We ran DFT (r2SCAN) on PbInHg₂Rb₂ (C2/m, monoclinic) and found that its atomic volume is 33.1 Å³/atom.
When NaLiEr2Te4 (R-3m) is calculated with optB86b-vdW, the atomic volume is 29.2 Å³/atom.
When Ru₃Mn₃Si₂P (P-62m, hexagonal) is calculated with DFT (r2SCAN), the atomic volume is 13.4 Å³/atom.
We ran DFT (r2SCAN) on BiHgBaF (P4/nmm, tetragonal) and found that its atomic volume is 26.9 Å³/atom.
When Tl2CdTe2 (Ibam) is calculated with r2SCAN+rVV10, the atomic volume is 35.0 Å³/atom.
When WOsAl2Si2 (P4/mmm) is calculated with DFT (r2SCAN), the atomic volume is 13.7 Å³/atom.
When Sn₂Ni₂ZrLu (R3m, rhombohedral) is calculated with DFT (r2SCAN), the atomic volume is 19.9 Å³/atom.
When RhMnBaP₂ (P4/nmm, tetragonal) is calculated with DFT (r2SCAN), the atomic volume is 20.5 Å³/atom.
We ran DFT (r2SCAN) on Ni₅Sr₃Li₂N₄ (Immm, orthorhombic) and found that its atomic volume is 16.4 Å³/atom.
When permanganate of potash (R-3m, rhombohedral) is calculated with DFT (r2SCAN), the atomic volume is 17.9 Å³/atom. In the lab, KMnO4 (Pnma) shows a volume of 16.20 Å³/atom (diffraction).
When InAu₂K₂ (Immm, orthorhombic) is calculated with DFT (r2SCAN), the atomic volume is 29.7 Å³/atom.
We ran DFT (r2SCAN) on SnMnLu (P4/nmm, tetragonal) and found that its atomic volume is 22.4 Å³/atom.
We ran r2SCAN+rVV10 on TaMnRb₂S₄ (P4₂22, tetragonal) and found that its atomic volume is 27.1 Å³/atom.
When yttrium oxide fluoride (Imma, orthorhombic) is calculated with DFT (r2SCAN), the atomic volume is 17.6 Å³/atom. When YOF (R-3m) is measured, the volume is 13.10 Å³/atom (diffraction).
We ran DFT (PBE) on Sr2MnGaO5 (Ima2) and found that its atomic volume is 13.6 Å³/atom. In experiments on it, the volume is 13.32 Å³/atom (diffraction).
When La₂CsBr₄Cl (I4/mcm, tetragonal) is calculated with r2SCAN+rVV10, the atomic volume is 32.2 Å³/atom.